PBEsol predicts that Nb4AlC2 (P63/mmc) has a G-modulus of 110 GPa and a modulus of elasticity of 280 GPa.

r²SCAN+rVV10 predicts that the (1 0 1) facet of La16Pd15AuSb32 (I-42m, No. 121) has a surface energy of 1.0 J/m^2.

r²SCAN+rVV10 predicts that the (3 3 1) facet of In (Fm-3m, No. 225) has a surface energy of 0.5 J/m^2. In the lab, In (I4/mmm) shows a mean surface energy of 0.63 J/m² (generally measured just below the melting point).

r²SCAN+rVV10 predicts that Ho2SnI2 (R-3m) has a formation energy of -1.3 eV per atom.

r²SCAN+rVV10 gives the (1 0 1) facet of MgIn2Te4 (I-4, No. 82) a surface energy of 0.5 J/m^2.

r2SCAN gives o-Zr3N4 a compression modulus of 206 GPa. Measurements on Zr3N4 (cubic (c-Zr3N4), I-43d) find a bulk modulus of 219 GPa.

r²SCANh gives Ag24Sb7SiS32 (Cm) a magnetic moment per atom of 0.0 μB per atom.

r2SCAN gives TaIr (Pmma, No. 51) an atomic volume of 16 A^3/atom. In the lab, TaIr (Pmma) shows a volume of 15.47 Å³/atom (diffraction).